Simulation summary

Task: estimate the PET-OMAD-S (machine-learned potential) result for Rb₂GeClBr₃ [No. 71].
Answer: lowest zone-center optical phonon frequency (negative if imaginary) -61.51 cm-1

Task: estimate the rVV10 result for C₆HBr₂N₃O₆ [No. 5] (at 3 gigapascals) (remark: without LO-TO splitting).
Answer: highest Γ-point phonon frequency 3182 cm-1

Task: estimate the HSE result for MnPb₃O₈ [No. 166].
Answer: maximum local spin moment 3.156 μ_B

Task: estimate the HSE result for Sc₂AsTe [No. 194].
Answer: density of states within about 0.2 eV of the Fermi energy 0.433 states/eV per atom

Q: What does M08-SO give for orthorhombic perovskite cadmium titanium oxide [No. 62] (+1.6% [001] uniaxial strain, lateral dimensions fixed)?
A: The calculated energy gap is 6.86 eV.
Experiment gives unstrained CdTiO3 (Pnma) a band gap of 2.8 eV (powder, diffuse reflectance).

Task: estimate the GGA-PBEsol result for Al4GaN5 [I-4m2].
Answer: cell volume per atom 10.7 Å3/atom

Q: What does MACE-MPA-0 (machine-learned potential) give for fcc neptunium dihydride (+2.4% equibiaxial strain in (001)) (remark: not the ground state)?
A: The cell volume per atom is 12.2 Å3/atom.

Task: estimate the GGA-PBEsol result for SrBiFeSnO₆ [No. 146] (in the unit cell of SrBiFeTiO₆).
Answer: Voigt–Reuss–Hill shear modulus 65.94 GPa, Young's modulus E in the Hill approximation 176.1 GPa, elastic stiffness constant C11 294.6 GPa, elastic stiffness constant C12 177.2 GPa, elastic stiffness constant C13 116.5 GPa and elastic stiffness constant C33 230.2 GPa

Task: estimate the r²SCAN result for VMnCoCu [No. 47] (remark: doubtful).
Answer: total magnetic moment per atom 0.48 μ_B/atom

Q: What does MACE-MPA-0 (machine-learned potential) give for Ca₂ScBiO₆ [No. 225]?
A: The E_form is -2.41 eV atom⁻¹.

Q: What does r²SCAN give for Pb₂FeBiO₆ [No. 225] (remark: doubtful)?
A: The total magnetic moment per atom is 0.49 μ_B/atom.

Q: What does HSE give for Cd4S3Te [Pm]?
A: The calculated min. direct gap is 1.321 eV.

Q: What does HSE give for Co₃PtGe₄ [No. 12] (in the unit cell of Co₃NiGe₄)?
A: The density of states within about 0.2 eV of the Fermi energy is 0.229 states/eV per atom.

Task: estimate the GGA-PBEsol result for a nanosheet of thorium nitride iodide.
Answer: conduction band minimum below the vacuum level 3.30 eV

Task: estimate the HSEsol result for C3H5N9 [P-1].
Answer: calculated energy gap 4.57 eV

Task: estimate the PET-MAD-S 1.6 (machine-learned potential) result for SrRh2SiGe [Cm].
Answer: E_form -0.93 eV atom⁻¹